Simulation summary

V₂ScLuO₈ (space group #82) | optB88-vdW (remark: doubtful: it includes the strain energy of another functional's geometry) | enthalpy of mixing ΔH_mix from the I41/a end members LuVO₄ and ScVO₄: 5.777 meV/atom
AuBaAs (space group #187) | PET-OMat-S (machine-learned potential) | lowest Γ-point phonon frequency excluding acoustic modes (imaginary reported as negative): 59.86 1/cm
CuAgZnSiSTe3 (space group P1), -1.6% biaxial strain in the (001) plane | hybrid DFT (HSE06) | computed band-gap energy: 1.2 eV
wurtzite InP, +0.5% uniaxial strain along [1-100] | DFT-PBEsol | atomic volume: 25 Å³/atom; vs measured: unstrained InP (F-43m): volume = 25.41 Å³/atom (diffraction)